1. CoNi in P-6m2, hexagonal: PET-OMat-S (machine-learned potential) volume 10.8 Å³ per atom
2. GaLiO2 in P4/mmm, tetragonal: rSCAN volume 8.3 Å³ per atom; vs experiment: GaLiO2 (Pna21): volume = 10.75 Å³/atom (diffraction)